Calculated properties

Q: What does HSE06 give for Ca3BN3 in P4/mmm?
A: The calculated E_g^dir is 1.43 eV, the D_calc is 2.80 g/cm^3 and the decomposition energy (negative if stable) is -41 meV atom⁻¹.

Q: What does HSE06 give for Al2 K1 Na1 S4 in I-4?
A: The calculated E_g^dir is 4.56 eV.

Q: What does HSE06 give for YInO3 (yttrium indium oxide) in P63cm?
A: The calculated E_g^dir is 3.87 eV.

Q: What does HSE06 give for AlF3 (aluminum fluoride) in P6/mmm?
A: The calculated E_g^dir is 10.95 eV.
In the lab, AlF3 (R-3c) shows a band gap of 11.0 eV (approximate value).

Task: estimate the HSE06 result for Ra3Ba3Sb2N2 in P-6m2.
Answer: calculated E_g^dir 1.52 eV

Task: estimate the HSE06 result for HfO2 (hafnium oxide) in Pnma.
Answer: calculated E_g^dir 5.77 eV
Experiment gives HfO2 (monoclinic, P21/c) a smallest direct gap of 5.61 eV (powder, 300 K, diffuse reflectance).

Q: What does r²SCAN+rVV10 give for Bi2 Cs2 Pb1 in Ibam?
A: The calculated E_g^dir is 0.44 eV.

Task: estimate the r²SCAN+rVV10 result for O4 Rb3 Ta1 in I-42m.
Answer: calculated E_g^dir 4.11 eV

Task: estimate the r2SCAN result for Cs1 In1 S2 in I-42d.
Answer: calculated E_g^dir 2.40 eV

Task: estimate the HSE06 result for SrMoO4 (strontium molybdate) in I41/amd.
Answer: calculated E_g^dir 5.42 eV

Task: estimate the HSE06 result for BiBO3 in R-3c.
Answer: calculated E_g^dir 4.50 eV, calculated E_g (with SOC) 2.98 eV, D_calc 6.83 g/cm^3 and decomposition energy (negative if stable) 21 meV atom⁻¹

Q: What does HSE06 give for Li2 P1 Sb1 Sr2 in P-6m2?
A: The calculated E_g^dir is 1.84 eV.

Q: What does HSE06 give for K2Zn(N3)4 in I-42m?
A: The calculated E_g^dir is 5.11 eV.

Task: estimate the HSE06 result for LuAlO3 (LuAP) in P63/mmc.
Answer: calculated E_g^dir 5.68 eV

Task: estimate the HSE06 result for CsScW2O8 in P-3m1.
Answer: calculated E_g^dir 5.83 eV

Task: estimate the HSE06 result for NdTaO4 (neodymium tantalate) in Cmc21 (remark: 4f levels left out).
Answer: calculated E_g^dir 5.25 eV

Task: estimate the HSE06 result for Hf1 Ni1 S2 in P3m1.
Answer: calculated E_g^dir 1.21 eV

Task: estimate the r²SCAN+rVV10 result for tetragonal rubidium hexabromotellurate.
Answer: calculated E_g^dir 2.43 eV

Task: estimate the HSE06 result for scheelite-type NaTcO4 in I41/a.
Answer: calculated E_g^dir 4.11 eV

Q: What does HSE06 give for As1 Hg1 O3 in P-31m?
A: The calculated E_g^dir is 2.92 eV, the D_calc is 6.85 g/cm^3 and the decomposition energy (negative if stable) is -35 meV atom⁻¹.

Q: What does HSE06 give for B2 Ca1 O6 Sn1 in R-3?
A: The calculated E_g^dir is 6.23 eV.

Q: What does r²SCAN+rVV10 give for Cl6 Ta1 Tl1 in R-3?
A: The calculated E_g^dir is 3.10 eV.

Task: estimate the HSE06 result for H2 Mg3 O4 in P-3m1.
Answer: calculated E_g^dir 6.00 eV

Q: What does HSE06 give for Ga1 K2 Na1 P2 in Ibam?
A: The calculated E_g^dir is 2.25 eV.

Q: What does r2SCAN give for Cl2 H1 K1 in Pnnm?
A: The calculated E_g^dir is 6.27 eV.

Task: estimate the HSE06 result for chalcopyrite lithium aluminum telluride.
Answer: calculated E_g^dir 3.09 eV

Q: What does HSE06 give for Ag1 I2 Na1 O6 in P21/c?
A: The calculated E_g^dir is 4.16 eV.

Task: estimate the HSE06 result for Bi2 Cd1 O4 in C2/m.
Answer: calculated E_g^dir 3.32 eV

Q: What does r²SCAN+rVV10 give for K1 Sb1 Te2 in R-3m?
A: The calculated E_g^dir is 1.39 eV.

Q: What does HSE06 give for MnAlSi in Fdd2?
A: The calculated E_g^dir is 0.96 eV.

Q: What does HSE06 give for PON in P212121?
A: The calculated E_g^dir is 6.03 eV, the D_calc is 2.70 g/cm^3 and the decomposition energy (negative if stable) is 18 meV atom⁻¹.

Q: What does HSE06 give for Ag1 Au1 Te1 in Cmcm?
A: The calculated E_g^dir is 0.97 eV and the D_calc is 8.52 g/cm^3.